With DFT (PBEsol), we obtain for YbPd3B (Pm-3m) (remark: doubtful) an a-axis lattice constant of 4.204 Å and a mean nearest-neighbour (NN) spacing of 2.276 Å. In the lab, YbPd3B (Pm-3m) shows a = 4.088 Å (diffraction). Calculations on In$_{3}$GaAl$_{3}$P$_{7}$ (R3m) with DFT (PBEsol) yield a calculated smallest direct gap of 1.062 eV. With HSE06 hybrid DFT, we obtain for WCr$_{2}$PtC (P4/mmm) ((001) biaxial strain, ε = +1%) a mean atomic volume of 13.1 Å³ per atom. With r2SCAN meta-GGA, we obtain for GaAl7P2As6 (Pm) a hole conductivity effective mass (directional harmonic mean) of 0.279 m0. With DFT (PBEsol), we obtain for CdSiO3 (P21/c) (+1% uniaxial strain along [010]) an a-axis lattice constant of 6.951 Å, a b-axis lattice constant of 7.354 Å, a unit-cell edge length c of 15.01 Å, a theoretical density of 4.914 g/cm^3, a mean nearest-neighbour (NN) spacing of 1.745 Å and a minimum first-shell coordination distance d$_{min}$ of O of 1.604 Å. As measured, CdSiO3 (P21/c) has a = 6.946, b = 7.256, c = 15.07 Å (on the paper's own axes). As measured, unstrained CdSiO3 (P21/c) has a density of 5100 kg/m³. With r²SCAN+rVV10, we obtain for CrPt$_{12}$Zn$_{3}$ (P4/mmm) ((001) biaxial strain, ε = -1.5%) a mean atomic volume of 14.4 Å³ per atom. With r2SCAN meta-GGA, we obtain for Ba$_{3}$SrNb$_{2}$O$_{9}$ (P-3m1) (+2.4% [11-20] uniaxial strain, lateral dimensions fixed) (remark: doubtful) a hole conductivity effective mass (directional harmonic mean) of 1.881 m0. Calculations on CaClI (C2/m) with DFT-LDA (remark: doubtful) yield a hole conductivity effective mass (directional harmonic mean) of 0.992 m0. With MS2, we obtain for Sn$_{2}$Ge$_{2}$Pb$_{3}$ (R3m) a near-Fermi-level density of states (DOS, window half-width ≈ 0.4 eV) of 0.217 states/eV per atom. Calculations on Cu$_{2}$HgSiSeS$_{2}$Te (Cm) (+2% [001] uniaxial strain) with HSE06 hybrid DFT yield a calculated smallest direct gap of 1.292 eV, an elastic strain energy of 1.718 meV/atom and a σ (uniaxial, tension positive) of 1.239 GPa. Calculations on GeSi$_{6}$C$_{3}$ (R3m) with r²SCAN+rVV10 yield a mean atomic volume of 14.2 Å³ per atom. With r2SCAN meta-GGA, we obtain for Co4CN (Fdd2) a calculated bandgap energy of 0.00 eV. With PET-OMAD-S (machine-learned potential), we obtain for Au$_{2}$PdSn$_{4}$ (R-3m) a mean atomic volume of 22.5 Å³ per atom. With PET-MAD-S 1.6+D3(BJ) (machine-learned potential), we obtain for KrF3 (P21/c) (at 1 GPa) a lowest q = 0 optical phonon frequency ν$_{opt}$ (minus sign if imaginary) of 30.55 cm-1. Calculations on Ca$_{2}$P$_{2}$O$_{7}$ (calcium diphosphate) (C2/m) with r2SCAN meta-GGA yield a low-frequency dielectric constant of 7.2. In the lab, Ca2P2O7 (α, P21/c) shows a static permittivity of 7.8 (ceramic, microwave frequency). Calculations on KSnAs (P6$_{3}$mc) ((10-10) biaxial strain, ε = +2%) with WC yield a hole conductivity effective mass (directional harmonic mean) of 0.342 m0, an elastic strain energy of 3.618 meV/atom and an average in-plane normal stress (+ tensile, − compressive) of 1.015 GPa. With r2SCAN meta-GGA, we obtain for SrMg$_{2}$Sb$_{2}$O$_{8}$ (R-3) a mean atomic volume of 13.3 Å³ per atom. Calculations on CaHfPb$_{2}$O$_{6}$ (P4mm) with SevenNet-l3i5 (machine-learned potential) yield a lowest q = 0 optical phonon frequency ν$_{opt}$ (minus sign if imaginary) of -64.45 cm-1. With r2SCAN meta-GGA, we obtain for NaLiCuF$_{6}$ (P-31m) (remark: doubtful: it includes the strain energy of another functional's geometry) an E$_{form}$ of -1.98 eV atom⁻¹. Calculations on MoFe2B4 (Immm) with WC yield a magnetic moment of 0.19 μ_B/atom. Calculations on Ti$_{5}$Rh$_{3}$ (Im-3m) with DFT (PBEsol) yield a lowest q = 0 optical phonon frequency ν$_{opt}$ (minus sign if imaginary) of 124.3 cm-1. With AK13, we obtain for SrCaFeN$_{2}$ (C2/m) (-2.25% [100] uniaxial strain, lateral dimensions fixed) a maximum spin magnetic moment on a single atom of 3.029 Bohr magnetons. Calculations on MoCl6 (P-31m) with evGW0@r²SCAN yield a calculated bandgap energy of 2.93 eV. With HSE06 hybrid DFT, we obtain for Ti$_{2}$Pd$_{2}$GaSb (Ama2) a mean atomic volume of 18.4 Å³ per atom.